Calculated properties

* Cu2C3N6H6Br2 (P21/m): r²SCAN+rVV10 volume per atom 11.7 Å^3/atom
* Sr2CoRuO6 (C2/m): r2SCAN magnetic moment per atom 0.00 μB/atom
* Ga2Se2S (Imm2): AFQMC on the volume (against r²SCAN+rVV10) AFQMC volume correction -0.9 %
* ReN2 (P21/c), (12-1) surface: r2SCAN surface formation energy 2.18 J m-2
* La2RuN3 (Immm), u: 3.4, j: 0.48, double counting: following, bands: pbesol, kelvin: 600: PBEsol+DMFT at 600 K with U = 3.4 eV and J = 0.48 eV, paramagnetic DMFT gap in the paramagnetic phase 0.0 eV, DFT+DMFT mass enhancement factor 1.24, DMFT Sommerfeld coefficient per mole of formula units 13.4 mJ/(mol K²), maximum persistent local magnetic moment along one axis in the paramagnetic state (DMFT) 0.38 μ_B, largest equal-time local moment along one axis in DMFT 1.61 μ_B
* Cs3SbH2 (P-1): r2SCAN volume per atom 38.4 Å^3/atom
* Mg7Al22O40 (Cm): HSE06 calculated smallest direct band-gap energy Eg,dir 4.71 eV
* ordered Hg0.5Zn0.5S (R3m), (11-20) surface plane: r2SCAN surface formation energy 0.29 J m-2
* normal spinel MgIn2S4: HSE06 calculated smallest direct band-gap energy Eg,dir 2.75 eV, calculated Eg^SOC 2.73 eV
* Li2BeGeS4 (I-42m): r2SCAN elastic shear modulus 27 GPa, elastic modulus 70 GPa
* Hf6Fe5Cu (Immm): r2SCAN maximum local moment m_max 1.21 μ_B, magnetization 0.00 T, abs((N_↑ − N_↓)/(N_↑ + N_↓)) at EF 0.00 %, energy by which FM order is favored over the best competing order -17 meV per magnetic atom
* Eu3CdO (Pm-3m): r2SCAN E_f -1.37 eV/atom
* MAB phase Mn2AlB2, (010) surface plane: r2SCAN E_vac − EF 3.99 eV
* Ca2GeO4 (P-3m1): r2SCAN magnetic moment per atom 0.00 μB/atom
* KNaTe (Pnma): G0W0 with spin-orbit coupling calculated E_gap 3.71 eV
* Hg2Mo2O7 (P2/c): r²SCAN+U calculated smallest direct band-gap energy Eg,dir 2.75 eV
* MgVO3 (Cmcm): PET-OMat corrected by r²SCAN max(αa, αb, αc) − min(αa, αb, αc) for 300–1200 K (MD, DFT-corrected potential) 8.1 ×10⁻⁶ K⁻¹, magnitude of the mean linear thermal expansion coefficient from 300 to 1200 K 5.6 ×10⁻⁶ K⁻¹
* CdSiP2 (I-42d): HSE06 calculated E_gap 2.01 eV; vs experimental value: band gap = 2.2 eV
* Ti5In4Al (P4/mmm), (110) surface: r2SCAN E_vac − EF 4.03 eV
* Ti9O2N4 (P-3c1): r2SCAN volume per atom 11.1 Å^3/atom
* thortveitite (Sc2Si2O7) (C2/m), no spin: r2SCAN calculated E_gap 4.95 eV
* TlYS2 (R-3m): HSE06 calculated smallest direct band-gap energy Eg,dir 3.25 eV, calculated Eg^SOC 1.92 eV
* Ba2CdRuO6 (C2/m): r2SCAN volume per atom 14.3 Å^3/atom
* Mn17Fe12 (I-43m): r2SCAN theoretical density 6.99 g/cc, energy relative to competing phases 112 meV per atom, cohesive energy Ec 3.71 eV/atom, electronic density of states at the Fermi level N(EF) 0.57 per eV per atom
* CsLiZnTe2 (I-4m2): HSE06 calculated E_gap 2.49 eV
* ScHf4NbSi4 (Pm), (20-1) surface plane: r2SCAN surface formation energy 2.39 J m-2
* FeAl2O4 (Imma): r²SCAN+U maximum local moment m_max 3.41 μ_B, magnetization 0.00 T, energy by which FM order is favored over the best competing order -33 meV per magnetic atom
* MnPtF6 (R-3): r²SCAN+U volume per atom 13.2 Å^3/atom; vs experimental value: volume = 13.30 Å³/atom (diffraction)
* BaNi2F6 (P-31m): r²SCAN+U theoretical density 4.48 g/cc, energy relative to competing phases 28 meV per atom
* ordered LiTe0.5S1.5 (P21/c): diffusion Monte Carlo on cohesion (with LDA's fixed nodes) E_coh (DMC) 3.14 eV/atom
* Hf2ZnC (P63/mmc): r2SCAN volume per atom 16.3 Å^3/atom
* Cd2ZnSe3 (Imm2), (010) surface plane: r²SCAN+rVV10 surface formation energy 0.49 J m-2